HSE06 gives monoclinic ordered Sc3Sn0.5Ge0.5Te2 in No. 12 a calculated E_gap of 0.00 eV.
LDA predicts that cubic MgHfNi4 in No. 216 has a ΔHf of -0.46 eV per atom.
PBEsol predicts that orthorhombic Rh3Au in No. 65 (in the Pt3Au lattice) has an average DOS within approximately ±0.2 eV of the Fermi level of 1.875 states/eV per atom and an average electron speed at the Fermi level of 2.855 10⁵ m/s.
r2SCAN predicts that rhombohedral La4Zn3 in No. 148 has a second-order elastic constant C33 of 70.42 GPa, a second-order elastic constant C44 of 12.07 GPa, an isotropic Poisson ratio (VRH) of 0.352, a polycrystalline longitudinal elastic wave velocity vl of 3.087 km s⁻¹, a speed of sound (shear waves, polycrystal) of 1.474 km s⁻¹ and a Debye temperature derived from elastic moduli of 163.8 K.
HSE06 predicts that Sn2O in P42/mnm has an average DOS within approximately ±0.2 eV of the Fermi level of 0.346 states/eV per atom.
rev-vdW-DF2 gives orthorhombic carbon dioxide (CO2) in No. 60 an atomic volume of 14.6 Å³ per atom. Experiment gives CO2 (Pa-3) a volume of 14.82 Å³/atom (150 K, diffraction).
HSEsol gives hexagonal NbMoC2 in No. 174 a calculated E_gap of 0.00 eV.
LDA gives hexagonal TaV2C2 in No. 194 (in the TaTi2C2 lattice) an average DOS within approximately ±0.2 eV of the Fermi level of 0.914 states/eV per atom, a spin polarisation near the Fermi level of -7.49 % and a maximum atom-resolved spin moment of 0.219 μ_B.
r²SCAN+D3(BJ) gives triclinic C6H12AgN2O8 in No. 2 (+2.4% biaxial strain parallel to (001)) an average DOS within approximately ±0.4 eV of the Fermi level of 0.097 states/eV per atom, an E_strained − E_unstrained of 0.938 meV/atom and an average in-plane normal stress (+ tensile, − compressive) of 0.676 GPa.
WC predicts that orthorhombic Mo3Pt4Co in No. 35 has an average DOS within approximately ±0.2 eV of the Fermi level of 0.894 states/eV per atom.
MACE-MPA-0 (machine-learned potential) gives cubic LiMgCoPb in No. 216 (in the LiMgPtPb lattice) a bulk modulus of 34 GPa.
rVV10 predicts that orthorhombic C5H3I2N in No. 42 has a calculated Eg^dir of 3.102 eV.
HSE06+D3(BJ) predicts that C8H20Cu2I2N4S4 in P-1 (at 2 GPa) (remark: doubtful) has a harmonic mean of the directional hole effective masses of 4.397 m_e.
r2SCAN gives monoclinic Ba3Cu4Sb4 in No. 12 (at 8 GPa) a calculated E_gap of 0.00 eV.
r2SCAN predicts that tetragonal Cs2MgH4 in No. 139 has a ΔHf of -0.33 eV per atom.
rev-vdW-DF2 gives trigonal NbW3SSe7 in No. 156 (at 1.5 GPa) an atomic volume of 20.0 Å³ per atom.
vdW-DF2 gives monoclinic CI2OS in No. 14 a harmonic mean of the directional hole effective masses of 1.486 m_e.
rev-vdW-DF2 gives trigonal NbW3S3Se5 in No. 156 (at 2 GPa) an average DOS within approximately ±0.4 eV of the Fermi level of 0.248 states/eV per atom.
r²SCAN+SOC predicts that rhombohedral TaTiCo3Cu in No. 160 (uniaxial [0001] strain of +0.8%) has an average DOS within approximately ±0.2 eV of the Fermi level of 1.179 states/eV per atom, an E_strained − E_unstrained of 0.855 meV/atom and an axial stress under uniaxial loading (tensile positive) of 2.509 GPa.
HISS gives C34H44 in P-1 (at 1 GPa) an electron effective mass m* of 3.24 m_e.
optB88-vdW+SOC predicts that orthorhombic CoPd5 in No. 65 (at 7.5 GPa) has a magnetization M of 0.60 μB/atom.
r²SCAN+rVV10 gives trigonal SbNi8CuSn2 in No. 156 an average DOS within approximately ±0.4 eV of the Fermi level of 0.666 states/eV per atom.
HSE06 gives orthorhombic Sc4P3S in No. 65 an average DOS within approximately ±0.2 eV of the Fermi level of 0.177 states/eV per atom.
PET-OMat-S (machine-learned potential) predicts that hexagonal SrV2Al9 in No. 191 has a second-order elastic constant C44 of 40.31 GPa, an isotropic Poisson ratio (VRH) of 0.232, a polycrystalline longitudinal elastic wave velocity vl of 6.463 km s⁻¹, a speed of sound (shear waves, polycrystal) of 3.817 km s⁻¹ and a Debye temperature derived from elastic moduli of 483.7 K.
PBEsol gives LaY3Ag4O4 in I4mm an atomic volume of 18.5 Å³ per atom.
PBEsol predicts that tetragonal scheelite bismuth vanadium tetraoxide has a calculated E_gap of 1.99 eV.
PBEsol gives tetragonal ordered MgSn0.5Ge0.5P2 in No. 82 a ΔHf of -0.29 eV per atom.
r2SCAN predicts that Ag3SO4F in P-43m (-3.6% biaxial strain in the (001) plane) has a calculated Eg^dir of 2.025 eV.
PBEsol predicts that tetragonal YScPt2 in No. 123 has a ΔHf of -1.17 eV per atom.
r2SCAN predicts that monoclinic CrAuSe4 in No. 10 (up-up-down magnetic order) has a maximum atom-resolved spin moment of 2.773 μ_B and an E − E(FM start) of -14.20 meV per Cr atom.
LAK gives rhombohedral IrCo2CuAl4 in No. 166 a calculated E_gap of 0.00 eV.
PBEsol predicts that Mn6GaGe in P4/mmm has an average DOS within approximately ±0.2 eV of the Fermi level of 0.936 states/eV per atom, a spin polarisation near the Fermi level of -8.24 % and a maximum atom-resolved spin moment of 2.803 μ_B.